Simulation summary

[r²SCAN] Hf3RhSb2Zr3 (P31m, no. 157), Ta on the Hf site (Ta_Hf), 1 out of 9: energy of substitution = 0.7 eV
[optB88-vdW] Sb2Te3 (P-3m1, no. 164): cell volume per atom = 36 Å³/atom [experiment: Sb2Te3 (R-3m): volume = 31.24 Å³/atom (diffraction)]
[PBEsol] Bi2GaY6 (P-62m, no. 189), neutral Y vacancy (V_Y) (11-fold site), supercell of 27 atoms: DOS near EF (about ±0.4 eV) = 1.329 states/eV per atom
[MACE-MPA-0 (machine-learned potential)] Ni3CuSn3 (Cm): cell volume per atom = 17 Å³/atom
[PBEsol] Sc6InAl5 (C2/m), Ga substituting for Al (site 3 of 3), 1 in 10: DOS near EF (about ±0.4 eV) = 0.553 states/eV per atom
[r2SCAN+D3(BJ)] InN3Sc2 (P2/m, no. 10), Ga on the In site (Ga_In), 1 out of 4: energy of substitution = -0.3 eV
[HSE06+D3] MoReSe6Ta (Cm, no. 8), isolated sheet, 2 monolayers: E_vac − E_CBM = 4.1 eV
[HISS] CrCsSe2 (R-3m, no. 166): effective mass of electrons = 0.40 m0
[r2SCAN+D3(BJ)] Ag3AuC8K4 (Fmmm, no. 69): theoretical band-gap energy = 2.8 eV
[PBEsol] Fe4Co8Si3Ge (Pm-3m): ΔE_mix vs. Fm-3m FeCo2Ge and Fm-3m FeCo2Si = 1.635 meV per atom
[LDA] CuMgNiY (110) (F-43m, no. 216), 6.9 Å thick film: DOS near EF (about ±0.2 eV) = 0.675 states/eV per atom
[PBEsol] MnRuTa2 (110) (P4/mmm, no. 123), 6.5 Å thick film: specific surface energy = 2.8 J/m2
[LDA] CaCuTe3Y (P21/m, no. 11): effective mass of electrons = 0.36 m0
[PBEsol] Zr2Ta3Si4 (P21/c), (010) surface, 6.8 Å film: E_vac − EF = 3.7 eV
[r²SCAN] AgGaOS (P21/c, no. 14) (remark: doubtful: it includes the strain energy of another functional's geometry): ΔHf = -1.0 eV/atom
[r²SCAN] Mo8TaW3 (001) (Immm, no. 71), 4.7 Å thick film: E_vac − EF = 3.9 eV